DFT results

Task: estimate the AM05 result for InTi7N2 in #225.
Answer: atomic volume 14.2 Å³ per atom

Q: What does EAM (force field) give for CuAuPt4Co2 in #99 (ε_biax = -3% in the (110) plane)?
A: The atomic volume is 13.4 Å³ per atom.

Q: What does DFT (PBEsol) give for CoFeMn2C4 in #82 (uniaxial strain ∥ [001]: -3.6%)?
A: The atomic volume is 9.4 Å³ per atom.

Task: estimate the vdW-DF3-opt1 result for carbon tetrabromide (CBr4) in #15 (under 8 GPa).
Answer: atomic volume 20.7 Å³ per atom

Q: What does PET-OMAD-S (machine-learned potential) give for Sr3Sb2O8 in #166 (ε_biax = +1% in the (0001) plane)?
A: The atomic volume is 15.8 Å³ per atom.

Q: What does HSE06+D3 give for C10H8N2S2 in #14 (under 6 GPa)?
A: The atomic volume is 8.6 Å³ per atom.
Measurements on C10H8N2S2 (P21/c) at ambient pressure find a volume of 10.94 Å³/atom (153 K, diffraction).

Task: estimate the r²SCAN+D3(BJ) result for PNO2F6 in #12.
Answer: atomic volume 11.3 Å³ per atom

Task: estimate the DFT (PBEsol) result for Ti3SrBa2O9 in #38 (ε_biax = -3% in the (010) plane).
Answer: atomic volume 11.9 Å³ per atom

Task: estimate the DFT (PBEsol) result for Ti3Ga2 in P4/mbm.
Answer: atomic volume 16.0 Å³ per atom

Q: What does SevenNet-l3i5 (machine-learned potential) give for LuInSc2Tl4Se8 in C2/m?
A: The atomic volume is 27.5 Å³ per atom.

Task: estimate the r²SCAN+D3(BJ) result for C15H7Cl2N4O2 in P21/c (at 1 GPa).
Answer: atomic volume 10.7 Å³ per atom
In experiments on C15H7Cl2N4O2 (P21/c) at ambient pressure, the volume is 11.85 Å³/atom (293 K, diffraction).

Q: What does SG4 give for B4NP2As in P3m1 (at 2.5 GPa)?
A: The atomic volume is 10.4 Å³ per atom.